Simulation summary

optB88-vdW run on zeta-niobia finished: theoretical Eg (direct) = 2.680 eV [experimental value: Nb2O5 (orthorhombic, Pbam): band gap 3.5 eV]
HSEsol run on zinc blende cadmium(II) selenide (F4̄3m), +2.25% [001]/[110] shear strain finished: theoretical Eg (direct) = 1.323 eV [experimental value: unstrained CdSe (sphalerite, F-43m): band gap 1.7 eV (300 K, direct)]
HSE06@PBE run on As3 K5 Sr2 (I4/mmm) finished: theoretical Eg (direct) = 0.753 eV
PBEsol+D3(BJ) run on ordered In₀.₇₅Ga₀.₂₅N (Pm), -1% (001) biaxial strain (remark: doubtful: the gap is so narrow that the bands may be crossed or inverted) finished: theoretical Eg (direct) = 0.092 eV
GW (G0W0 from PBEsol) run on ilmenite-type magnesium metastannate finished: theoretical Eg (direct) = 4.747 eV
PBE0@PBE run on Ge5 P6 Si1 (Cm) finished: theoretical Eg (direct) = 1.434 eV
optB88-vdW run on lead diiodide (PbI₂), 2D sheet finished: theoretical Eg (direct) = 2.956 eV
rev-vdW-DF2 run on Ca2ScTaO6 (P4/mmm) finished: theoretical Eg (direct) = 2.006 eV
PBEsol run on Ga1 In1 O3 (I4/mcm) finished: theoretical Eg (direct) = 0.498 eV [experimental value: Ga1 In1 O3 (β-Ga2O3 type, C2/m): band gap 3.3 eV (approximate)]
HSEsol run on copper scandium oxide (CuScO₂) (Fm3̄m), 8 GPa finished: theoretical Eg (direct) = 4.258 eV [experimental value: CuScO2 (3-layer polytype, R-3m) at ambient pressure: optical gap 3.88 eV (powder, UV-vis absorption spectra)]
PBE+rVV10L run on ordered Mg₀.₅Zn₀.₅F₂ (I4₁/amd) finished: theoretical Eg (direct) = 4.245 eV
GLLB-SC run on In2 N4 Sc1 Y1 (P3m1), -1.5% (112̄0) biaxial strain finished: theoretical Eg (direct) = 1.841 eV